Task: estimate the DFT (r2SCAN) result for LaY2Cd (Pmm2, No. 25) (with the lattice vectors of LaY2In).
Answer: density of electronic states g(E) within roughly 0.2 eV on either side of the Fermi level 1.312 states/eV per atom, Fermi-surface average of vF 2.195 10⁵ m/s, directionally averaged bare plasma frequency 2.745 eV and mean ρ0 × λ over crystal directions 17.23 10⁻¹⁶ Ω m²

Q: What does PET-MAD-S 1.6 (machine-learned potential) give for TaMo2Pt (Ama2, No. 40)?
A: The G_Hill is 79.76 GPa, the Hill-averaged Young's modulus is 212.1 GPa, the Poisson's ratio (Voigt–Reuss–Hill average) is 0.329, the aggregate compressional wave velocity VP is 4.614 km s⁻¹, the aggregate shear-wave velocity VS is 2.327 km s⁻¹ and the Debye temperature from elastic constants is 308.2 K.

Q: What does r2SCAN+D3(BJ) give for Ba2ZnO3 (Immm, No. 71)?
A: The calculated band gap is 1.21 eV.

Task: estimate the DFT-PBEsol result for InSb2O4Br (P4/mmm, No. 123).
Answer: total (electronic + ionic) dielectric constant 28.0

Task: estimate the PET-OMat-S (machine-learned potential) result for Pt2AgB (R3m) (remark: without LO-TO splitting).
Answer: maximum zone-center phonon frequency (no LO-TO splitting) 493 cm⁻¹

Task: estimate the hybrid DFT (HSE06) result for Y2Sc2GaN5 (Immm, No. 71) (with the lattice vectors of Y2Sc2InN5).
Answer: calculated minimum direct band gap 1.851 eV

Q: What does HSE03 give for WZrC2 (P-6, No. 174) (with the lattice vectors of WTiC2)?
A: The density of electronic states g(E) within roughly 0.4 eV on either side of the Fermi level is 0.394 states/eV per atom.

Task: estimate the MS2 result for NaTaF6 (Fm-3m, No. 225) (remark: doubtful).
Answer: hole conductivity effective mass (directional harmonic mean) 5.859 m_e

Q: What does PBEsol+DMFT give for YNbSe4 (I41/a, No. 88)?
A: The max. long-lived d moment (PM state) is 0.000 μ_B and the largest instantaneous d-shell magnetic moment is 1.668 μ_B.

Q: What does PET-OMAD-S+D3(BJ) (machine-learned potential) give for Sb2Se2Te (R-3m, No. 166) (pressure: 6 GPa)?
A: The volume per atom is 24.0 Å³ per atom.
Measurements on Sb2Se2Te (R3m) at ambient pressure find a volume of 28.79 Å³/atom (diffraction).

Q: What does DFT (LDA) give for InNbO4 (Pnc2) (-1.2% biaxial strain in the (001) plane)?
A: The calculated band gap is 3.35 eV.

Task: estimate the hybrid DFT (HSE06) result for BaZn2GeAl (I4mm).
Answer: elastic tensor component C33 96.38 GPa, elastic tensor component C44 53.69 GPa, Poisson's ratio (Voigt–Reuss–Hill average) 0.191, aggregate compressional wave velocity VP 4.431 km s⁻¹, aggregate shear-wave velocity VS 2.738 km s⁻¹ and Debye temperature from elastic constants 319.5 K

Task: estimate the SOGGA11 result for Ca6STeSe4 (C2/m, No. 12).
Answer: mean electronic dielectric constant ε∞ 5.733 and zero-frequency electronic refractive index (directional average) 2.394

Q: What does PET-OMat-S+D3(BJ) (machine-learned potential) give for SnGeO4 (Cmmm) (+1.5% biaxial strain in the (001) plane)?
A: The energy relative to the unstrained structure is 4.680 meV atom⁻¹ and the mean biaxial stress (tension positive) is 4.402 GPa.

Task: estimate the DFT-PBEsol result for TaPd2 (Cmcm, No. 63) (biaxially strained by +1.6% in the (001) plane, cell otherwise fixed).
Answer: ⟨dNN⟩ 2.721 Å, min. Ta–1NN distance 2.721 Å and distance from Ta to its farthest first-shell neighbor 2.867 Å

Task: estimate the DFT-PBEsol result for D022 NbNi3.
Answer: volume per atom 11.9 Å³ per atom
Experiment gives it a volume of 12.14 Å³/atom (diffraction).